DFT results

Cr₂Nb₂C₃ (space group Cmcm) / r²SCAN / shear elastic modulus 123 GPa / modulus of elasticity 311 GPa
cubic perovskite SrNbO3 (space group Pm-3m) / r²SCAN / variation of reflectance R with polarisation at 633 nm 0 points / ⟨ε_2^inter⟩ (λ = 800–2500 nm) 0.2 / mean absorption cross section per unit volume of a small sphere in water at wavelengths from 700 to 1350 nm 50.4 μm² per μm³ / mean absorption cross section per unit volume of a small sphere in water at wavelengths from 400 to 700 nm 15.4 μm² per μm³
V₂Ga₄O₉ (space group P3̄c1) / r²SCAN+U / maximum atomic magnetic moment μ_max 1.53 μB / magnetic polarization J 0.00 T / energy advantage of parallel spin alignment over the best alternative arrangement -3 meV per magnetic atom
smithsonite (ZnCO₃) (space group R3̄c) / rev-vdW-DF2 / V/N 9.5 Å³/atom; vs experiment: volume = 9.39 Å³/atom (diffraction)
zincblende CdSe (space group F4̄3m) / a calculation of effective masses (r²SCAN on HSE06's structure, without spin-orbit coupling) (remark: or more) / smallest vertical gap to the next band up among states near the conduction band edge 5.00 eV / splitting between the lowest and next conduction bands at the conduction band minimum 5.00 eV
Ti₂ZrO (space group Cmmm) / r²SCAN / density 5.69 g/cm3 / formation energy ΔE_cp relative to the most competing phases -30 meV atom⁻¹ / E_coh 6.02 eV/atom / D(E_F) 0.58 per eV per atom
(111) Fe₈Si surface (space group C2/m) / r²SCAN / surface energy per unit area 2.55 J m⁻²
Ag2ZnSiS4 (space group I-4) / perturbation theory (r²SCAN) / electronic contribution to the dielectric constant as entered in AMSET 5.9